Computed values

* full-Heusler Au2ScAl: RPBE unit cell dimension a 6.654 Å [observed: a = 6.53 Å]
* wurtzite AlN with Zn on 8.33% of the cation sites and Zr on 8.33% of the cation sites, (0001) film at +3% biaxial strain, one quasi-random Al40Zn4Zr4N48 cell: DFT (PBEsol) (remark: not checked against measurements) a-axis length 3.267 Å, unit-cell dimension along the c axis 4.885 Å
* perovskite SrTiO3 with 3 Ba for Sr in 4 formula units, lowest arrangement found, (111) film clamped to the lattice of SrRuO3, space group Pm, pseudocubic axes a ≤ b ≤ c: DFT-LDA (remark: not checked against measurements; for one orientation of the dopants) unit-cell dimension a 3.894 Å, lattice parameter b 3.896 Å, length of lattice vector c 3.896 Å, volume per f.u. 59.09 Å3, mean interoctahedral B–X–B bond angle 176.5 degrees, max. cell-angle deviation from 90° 0.9 degrees
* rock salt GaN with Zn on 4.17% of the cation sites and Ta on 2.08% of the cation sites, stress-free, one quasi-random Ga45Zn2TaN48 cell: DFT (r2SCAN) (remark: not checked against measurements) a-axis length 4.231 Å